Q: What does GFN1-xTB (tight binding) give for SiGe (C2/m) (-1.5% biaxial strain in the (100) plane) (remark: doubtful: the gap is so narrow that the bands may be crossed or inverted)?
A: The calculated minimum direct band gap is 0.620 eV.

When Mg0.25Zn0.75O (alloy, P63mc) is measured, the band gap is 3.83 eV (film, optical absorption).
Task: estimate the HSE06@PBE result for ordered Mg0.25Zn0.75O (Cc, monoclinic).
Answer: calculated minimum direct band gap 3.149 eV

Task: estimate the HSE06 hybrid DFT result for PbMg2N2 (P-3m1, trigonal) (remark: doubtful: the step to a band edge, which was taken from another method's bands, may not hold here).
Answer: calculated minimum direct band gap 0.797 eV

Q: What does GGA-PBE give for B2PN (P-4m2) (-2.4% biaxial strain in the (001) plane)?
A: The calculated minimum direct band gap is 0.461 eV.

In experiments on unstrained CdIn2Te4 (I-4), the smallest direct gap is 1.25 eV (293 K, unpolarized, optical absorption).
Task: estimate the GGA-PBEsol result for defect chalcopyrite CdIn2Te4 (I-4) (+1.6% uniaxial strain along [001], other dimensions held).
Answer: calculated minimum direct band gap 0.784 eV

In experiments on unstrained RuGe (B20 cubic, P213), the band gap is 0.15 eV (ceramic, electrical resistivity).
Q: What does HSE06 hybrid DFT give for B20 RuGe (P213, cubic) ((111) in-plane biaxial strain of -2%) (remark: doubtful: the step to a band edge, which was taken from another method's bands, may not hold here)?
A: The calculated minimum direct band gap is 0.579 eV.

Experimentally, unstrained GeO2 (rutile, P42/mnm) has a band gap of 4.68 eV.
Task: estimate the GGA-PBEsol result for α-cristobalite GeO2 (P41212) (+2.4% biaxial strain in the (001) plane).
Answer: calculated minimum direct band gap 3.349 eV

Q: What does rev-vdW-DF2 give for Al3B5N8 (Pmm2, orthorhombic)?
A: The calculated minimum direct band gap is 3.021 eV.